Computed values

We ran CHGNet 0.3.0 (machine-learned potential) on rhombohedral SnPb<sub>4</sub>S<sub>2</sub>Se<sub>3</sub> (space group #166) and found that its volume is 28 Å³ per atom.
When monoclinic hafnium nickel silicide Hf<sub>2</sub>NiSi<sub>2</sub> (space group #12) ((001) plane strained biaxially by -2.4%) is calculated with HSE06, the volume is 15 Å³ per atom.
We ran r²SCAN on RaSr2Cd6As6 (space group P-31m) and found that its volume is 27 Å³ per atom.
When rhombohedral B<sub>7</sub>N<sub>2</sub>P<sub>3</sub>As<sub>2</sub> (space group #160) is calculated with GFN1-xTB (tight binding), the volume is 11 Å³ per atom.
We ran PET-OMat-S (machine-learned potential) on trigonal Fe-Ni compound Fe<sub>7</sub>Ni<sub>2</sub> (space group #164) ((0001) plane strained biaxially by +2.4%) and found that its volume is 12 Å³ per atom.
We ran LDA on tetragonal Ca-Ag-Bi compound CaAgBi<sub>2</sub> (space group #129) and found that its volume is 25 Å³ per atom.
When rhombohedral scandium gallium magnesium oxide ScGaMgO<sub>4</sub> (space group #160) is calculated with r²SCAN, the volume is 11 Å³ per atom.
When CO2 (space group Pbcn) (at 8 GPa) is calculated with optB86b-vdW, the volume is 10 Å³ per atom. In the lab, CO2 (Pa-3) at ambient pressure shows a volume of 14.82 Å³/atom (150 K, diffraction).
When rhombohedral LiF<sub>2</sub>H (space group #166) ((11-20) plane strained biaxially by +3%) is calculated with PET-OMAD-S (machine-learned potential), the volume is 9 Å³ per atom.
We ran r²SCAN on monoclinic Nb-Mo-Ir-Rh compound Nb<sub>4</sub>Mo<sub>8</sub>IrRh<sub>3</sub> (space group #8) ((001) plane strained biaxially by +1.5%) and found that its volume is 16 Å³ per atom.
When rhombohedral strontium lanthanum ruthenium oxide SrLa<sub>2</sub>RuO<sub>6</sub> (space group #148) is calculated with SevenNet-l3i5 (machine-learned potential), the volume is 15 Å³ per atom.
When orthorhombic Ca-Ir-Au compound CaIrAu (space group #74) is calculated with optPBE-vdW, the volume is 20 Å³ per atom.
When monoclinic hafnium nickel silicide HfNi<sub>3</sub>Si<sub>4</sub> (space group #6) ((010) plane strained biaxially by -4.5%) is calculated with PBEsol, the volume is 13 Å³ per atom.
We ran MACE-MPA-0 (machine-learned potential) on monoclinic AlBPSb (space group #6) and found that its volume is 20 Å³ per atom.
When trigonal Al<sub>3</sub>YB<sub>2</sub>N<sub>6</sub> (space group #156) (at 10 GPa) is calculated with r²SCAN, the volume is 10 Å³ per atom.
We ran HSE06+D3(BJ) on C18H8N4O2 (space group P21/c) (at 1 GPa) and found that its volume is 9 Å³ per atom. Experiment gives C18H8N4O2 (P21/c) at ambient pressure a volume of 10.16 Å³/atom (296 K, diffraction).
When orthorhombic ordered ScSe<sub>0.2</sub>S<sub>0.8</sub> (space group #71) (under uniaxial strain of -0.5% in the [100] direction) is calculated with HSE06, the volume is 18 Å³ per atom.
We ran r²SCAN on W4MoN5 (space group P-6m2) (-0.5% biaxial strain in the (11-20) plane) and found that its volume is 10 Å³ per atom.
When triclinic C<sub>8</sub>H<sub>7</sub>ClO<sub>2</sub>Ru (space group #2) is calculated with r²SCAN+rVV10, the volume is 11 Å³ per atom.
When monoclinic MnBaSb<sub>2</sub>O<sub>8</sub> (space group #12) is calculated with r²SCAN, the volume is 15 Å³ per atom.
We ran r²SCAN on rhombohedral Ir-Pt compound Ir<sub>2</sub>Pt<sub>3</sub> (space group #166) and found that its volume is 15 Å³ per atom.
When monoclinic cesium rubidium thallium iodide Cs<sub>2</sub>RbTl<sub>3</sub>I<sub>6</sub> (space group #12) is calculated with HSE06, the volume is 51 Å³ per atom.
We ran r²SCAN on trigonal ordered Ta<sub>0.5</sub>Nb<sub>0.5</sub>WCo<sub>4</sub> (space group #156) (under uniaxial strain of -3% in the [1-100] direction) and found that its volume is 12 Å³ per atom.
When D0a Ni<sub>3</sub>Nb (under uniaxial strain of -2% in the [100] direction) is calculated with PBEsol, the volume is 12 Å³ per atom. Experimentally, unstrained Ni3Nb (Pmmn) has a volume of 12.44 Å³/atom (diffraction).
We ran PBEsol on trigonal ordered MgS<sub>0.125</sub>Se<sub>0.875</sub> (space group #156) and found that its volume is 26 Å³ per atom.
We ran PBEsol on beta-cristobalite silicon dioxide (space group #122) ((100) plane strained biaxially by -1.2%) and found that its volume is 15 Å³ per atom. When unstrained SiO2 (P3121) is measured, the volume is 12.58 Å³/atom (diffraction).
We ran HSE06 on monoclinic Ru-Pt-Ni compound Ru<sub>3</sub>Pt<sub>2</sub>Ni (space group #12) and found that its volume is 13 Å³ per atom.
We ran PET-OMat-S (machine-learned potential) on Ba2Ca2ZnCd (space group Amm2) and found that its volume is 41 Å³ per atom.
We ran PET-OMat-S (machine-learned potential) on Ti3Ga (space group I4/mmm) (+3% biaxial strain in the (001) plane) and found that its volume is 17 Å³ per atom. Measurements on unstrained Ti3Ga (P63/mmc) find a volume of 16.54 Å³/atom (diffraction).
When orthorhombic MnO<sub>3</sub>Cl (space group #36) is calculated with MACE-MPA-0+D3(BJ) (machine-learned potential) (remark: doubtful: it relaxed to a cell whose proportions differ from the given one's by over 8%), the volume is 19 Å³ per atom.
When hexagonal tungsten niobium sulfide WNbS<sub>4</sub> (space group #187) is calculated with rev-vdW-DF2, the volume is 19 Å³ per atom.
When orthorhombic copper cobalt tin selenide CuCoSnSe<sub>4</sub> (space group #74) ((001) plane strained biaxially by +1%) is calculated with PET-OMAD-S (machine-learned potential), the volume is 21 Å³ per atom.